DFT results

Calculations on Pd4Au (Immm) (+1% biaxial strain in the (010) plane) with DFT-r2SCAN yield an atomic volume of 15.5 Å³ per atom.
Calculations on InGa3As4 (P3m1) with vdW-DF3-opt1 yield an atomic volume of 24.3 Å³ per atom.
Calculations on K₂NaTaO₈ (I4̄2m) with DFT-PBEsol yield an atomic volume of 14.0 Å³ per atom.
With PET-OMat-S (machine-learned potential), we obtain for LaIrC2 (Cmcm) a bulk modulus B of 157 GPa.
Calculations on Ba₂LaAu (P4/mmm) with DFT-PBEsol yield a bulk modulus B of 22 GPa.
With DFT-HSE06, we obtain for Co₂SbAsTe₂ (P2₁) a Te-site bond length averaged over the 4 nearest neighbours of 2.597 angstrom.
Calculations on InAl₅As₃P₃ (P3m1) with DFT-r2SCAN (remark: without LO-TO splitting) yield a highest-frequency Γ mode without LO–TO splitting of 463 cm-1.
With DFT (LDA), we obtain for Ti2GeSi2 (Immm) (on the lattice of Ti2PtSi2) a DOS within ~0.2 eV of EF of 0.683 states/eV per atom.
With DFT-HSE06, we obtain for LiVO₃ (lithium metavanadate) (Cm) a theoretical minimum direct energy gap of 4.505 eV. As measured, LiVO3 (C2/c) has a band gap of 3.1 eV (powder, 295 K, diffuse reflectance).
Calculations on V₃S₂ (I4/mmm) (constrained to the Ta₃S₂ lattice) with DFT-HSE06 yield a DOS within ~0.2 eV of EF of 0.777 states/eV per atom.
Calculations on BeCd₄S₅ (I4̄) (under 0.5 GPa pressure) with DFT-r2SCAN yield a theoretical band gap of 2.06 eV.
With MACE-MPA-0 (machine-learned potential), we obtain for YAl2 (P6/mmm) (+1% biaxial strain in the (0001) plane) an atomic volume of 21.1 Å³ per atom.
With PET-MAD-S 1.6 (machine-learned potential), we obtain for Hf₃ZnAl₂ (P4/mmm) a Hill-averaged shear modulus GH of 59.31 GPa, a Hill Young's modulus EH of 151.2 GPa, a C11 of 179.4 GPa, a C12 of 69.34 GPa, a C13 of 89.16 GPa and a C33 of 152.6 GPa.
Calculations on YScN₂ (Pmmn) ((001) plane strained biaxially by +0.75%) with r2SCANh yield a theoretical minimum direct energy gap of 1.067 eV.
Calculations on Be₃MgSeTe₃ (R3m) (-2.4% uniaxial strain parallel to [0001]) with r2SCAN+rVV10+SOC yield a ΔE vs. the undeformed cell of 5.004 meV atom⁻¹ and a uniaxial stress (+ tensile, − compressive) of -2.841 GPa.
Calculations on SrBiAsO₆ (P312) ((0001) plane strained biaxially by +2.4%) with BLYP yield an atomic volume of 15.8 Å³ per atom.